First-principles data

formula, symmetry, case, method, remark, theoretical band gap E_g [eV], experiment
ZnSbSe2S, P-1, -, HSE06+D3(BJ), -, 1.1, -
Pd2InGa, Fm-3m, -, GGA-PBEsol, -, 0.0, -
Sc5In3N8, Immm, -, DD-r²SCANH, -, 1.8, -
MgCd4ZnSe6, P3m1, -, HSE, -, 1.8, -
Fe3TiSi2, P-3m1, -, WC, -, 0.3, -
Pb2Cd2SeTe3, Pm, -, HSE, -, 1.3, -
HfRhP, F-43m, -, mTASK, -, 1.7, -
TiV2C2, R-3m, -, TPSS, -, 0.0, -
NiB, Cmcm, -, HISS, -, 0.0, "band gap 0 eV (metallic, no gap)"
Ta4Al3, P6/mmm, -, HSE, -, 0.0, -
CdZn3SeTe3, R3m, -, WC, -, 0.7, -
CdZn5S4Se2, P3m1, "+4.5% shear, axes [0001] and [11-20]", LDA, -, 1.3, -
Na4H2O2BrCl, Pm, -1% uniaxial strain parallel to [010], TASK, -, 6.7, -
Al4Si4As3P, Cm, -, evGW0@r²SCAN, -, 1.6, -
W3MoS3Se5, P3m1, +2% biaxial strain parallel to (0001), HISS, -, 0.6, -
MgMn3SeTe3, C2, -, HSE, -, 2.5, -
ScIn3S6, R3, -, r²SCAN+D3(BJ), -, 1.9, -
Ga5PAs4, I-4m2, +0.8% biaxial strain parallel to (001), GGA-PBEsol, -, 0.6, "unstrained Ga5PAs4 (alloy, F-43m): band gap 1.62 eV (300 K)"
LaYCu2Ge2, P-3m1, -, HSE, -, 0.0, -
Cd2Hg3Te5, R3m, -, rev-vdW-DF2, -, 0.0, -
K4PdP2S8, P-1, -, HSE, -, 2.9, -
Ra3Sr3S2O4, P-1, -, LC-ωPBE, -, 8.3, -
GdVO4, P4/nbm, -, PBEsol+SOC, -, 2.1, -
CdMgAsO4F, C2/c, -, HSE, -, 4.4, -
Sc2CrN3, I4/mmm, -, vdW-DF-C09, not the ground state, 0.0, -
IrAl3, P2/c, -, HISS, -, 0.0, -
ScAuGe, F-43m, -, GGA-PBEsol, -, 0.3, -
Cd2Hg2SeS2Te, Pm, -, HSE, -, 0.3, -
1T-HfS2, -, under 1 GPa pressure, DD-PBE0, -, 1.5, "HfS2 (CdI2-type layered hexagonal, P-3m1) at ambient pressure: band gap 2.01 eV (single crystal, 300 K, optical absorption)"
SnSi4C, Imm2, -, r²SCAN, -, 0.0, -
BaCO3, R32, at the lattice parameters of SrCO3, DD-PBE0, -, 8.1, -
Ba2CrSbO6, Fm-3m, -0.75% biaxial strain parallel to (111), GGA-PBEsol, -, 0.0, -